Simulation summary

At the vdW-DF2 level, YRu2GeP (I4mm) shows a DOS within ~0.2 eV of EF of 0.347 states/eV per atom.
According to DFT-r2SCAN, Zr3V2C3N2 (I4/mmm) has a DOS within ~0.2 eV of EF of 0.500 states/eV per atom.
At the DFT-r2SCAN level, FeMn (Pmma) (remark: doubtful) shows a DOS within ~0.2 eV of EF of 1.141 states/eV per atom and a Fermi-surface average of vF of 3.132 10⁵ m/s.
At the WC level, In3Ga2AsSb4 (R3m) shows a DOS within ~0.2 eV of EF of 0.041 states/eV per atom.
At the DFT (LDA) level, InB3N3Sb (Cm) shows a DOS within ~0.2 eV of EF of 0.185 states/eV per atom.
At the DFT-PBEsol level, Mn3Co4Pb (P4/mmm) shows a DOS within ~0.2 eV of EF of 0.715 states/eV per atom, a spin polarization around the Fermi energy of 91.79 % and a maximum spin magnetic moment on a single atom of 3.050 μ_B.
At the HSEsol level, Fe3Sn (P63/mmc) shows a DOS within ~0.2 eV of EF of 0.317 states/eV per atom, a spin polarization around the Fermi energy of -22.59 % and a maximum spin magnetic moment on a single atom of 3.011 μ_B. In the lab, it shows an ordered moment of 2.27 μB (single crystal, for Fe, 2 K, SQUID saturation magnetisation per Fe).
According to revTPSS, V3Cr3Ge2 (R32) has a DOS within ~0.2 eV of EF of 0.492 states/eV per atom.
At the r²SCAN+SOC level, Rh4Cu2In2BC (I4/mmm) (shear strain of +2.25% between the [110] and [001] directions) shows a DOS within ~0.2 eV of EF of 0.308 states/eV per atom, a total energy per atom referenced to zero strain of 0.555 meV per atom and a shear stress component of 0.621 GPa.
According to DFT (LDA), MnRhNiZn (Pmmm) has a DOS within ~0.2 eV of EF of 0.470 states/eV per atom, a spin polarization around the Fermi energy of 55.05 %, a maximum spin magnetic moment on a single atom of 3.289 μ_B, a magnetocrystalline anisotropy energy (positive for an easy axis) of -0.016 meV per atom, a Ku of -0.219 MJ/m³ and an atomic orbital magnetic moment (most magnetic element) of 0.018 μ_B.
According to mBEEF, Mo2Cu3Ni3 (P-6m2) (shear strain of +3.6% between the [0001] and [11-20] directions) has a DOS within ~0.2 eV of EF of 1.236 states/eV per atom.
According to GAM, Sc3Cu4 (I4/mmm) ((001) biaxial strain, ε = -0.8%) has a DOS within ~0.2 eV of EF of 0.832 states/eV per atom, a spin polarization around the Fermi energy of 13.75 % and a maximum spin magnetic moment on a single atom of 0.131 μ_B.
According to r²SCAN-L, WNb2S3Se3 (P3m1) has a DOS within ~0.2 eV of EF of 0.564 states/eV per atom.
At the MS1 level, Sc3Co4Hg (R-3m) shows a DOS within ~0.2 eV of EF of 0.528 states/eV per atom.
At the PBEsol+SOC level, DyCo3B2 (P6/mmm) (remark: doubtful) shows a DOS within ~0.2 eV of EF of 1.366 states/eV per atom.
At the DFT-HSE06 level, Zn2Hg2S3Te (Pmmm) shows a DOS within ~0.2 eV of EF of 0.162 states/eV per atom.
At the DFT (LDA) level, h-W2N3 (uniaxial strain ε = +3.6% along [0001]) shows a DOS within ~0.2 eV of EF of 0.424 states/eV per atom.
At the DFT-PBEsol level, HfNi6As (P4/mmm) shows a DOS within ~0.2 eV of EF of 0.467 states/eV per atom.
According to rev-vdW-DF2, PtMoSe4 (C2/m) has a DOS within ~0.2 eV of EF of 0.544 states/eV per atom, a shear modulus (VRH average) of 26.19 GPa, a Young's modulus E in the Hill approximation of 66.45 GPa and a Poisson's ratio νH in the Hill approximation of 0.269.
At the MS0 level, Y2Co3RuGe4 (P-4m2) (remark: doubtful) shows a DOS within ~0.2 eV of EF of 0.430 states/eV per atom.
At the DFT (LDA) level, Nb2TiMo (P4/mmm) shows a DOS within ~0.2 eV of EF of 1.322 states/eV per atom and a Fermi-surface average of vF of 4.091 10⁵ m/s.
According to HSEsol, RuCu3Al6 (P3m1) has a DOS within ~0.2 eV of EF of 0.165 states/eV per atom.
At the PBEsol+SOC level, Hf2FeN (P6_3/mmc) shows a DOS within ~0.2 eV of EF of 0.457 states/eV per atom, a maximum spin magnetic moment on a single atom of 1.311 μ_B and a maximum magnitude of the site-projected orbital moment of 0.023 μ_B.
At the PBEsol+SOC level, USiS (P4/nmm) ((001) biaxial strain, ε = +2.4%) shows a DOS within ~0.2 eV of EF of 1.699 states/eV per atom, a maximum spin magnetic moment on a single atom of 1.265 μ_B and a maximum magnitude of the site-projected orbital moment of 1.661 μ_B.
According to SCAN, TiVCr2N4 (Pmm2) (at p = 4.5 GPa) has a DOS within ~0.2 eV of EF of 0.416 states/eV per atom, a spin polarization around the Fermi energy of 34.40 % and a maximum spin magnetic moment on a single atom of 2.693 μ_B.
According to HSE12, Pt7Cu (Fm-3m) (at p = 10 GPa) has a DOS within ~0.2 eV of EF of 0.581 states/eV per atom.
At the HISS level, Ag5Cu3 (P2/m) shows a DOS within ~0.2 eV of EF of 0.230 states/eV per atom.
According to DFT-PBEsol, V5S4 (I4/m) (+1% uniaxial strain along [001], other dimensions held) has a DOS within ~0.2 eV of EF of 0.639 states/eV per atom, a total energy per atom referenced to zero strain of 1.062 meV per atom and a uniaxial stress (tension positive) of 2.689 GPa.
At the DFT-r2SCAN level, LaRu2Si (Cmcm) shows a DOS within ~0.2 eV of EF of 0.563 states/eV per atom.
According to rev-vdW-DF2, VPd2Au (R-3m) has a DOS within ~0.2 eV of EF of 0.922 states/eV per atom and a Fermi-surface average of vF of 4.027 10⁵ m/s.
At the DFT (LDA) level, Mg3La4Ge (P4/mmm) shows a DOS within ~0.2 eV of EF of 1.012 states/eV per atom.
At the DFT-r2SCAN level, V2CSb (P6_3/mmc) shows a DOS within ~0.2 eV of EF of 0.936 states/eV per atom.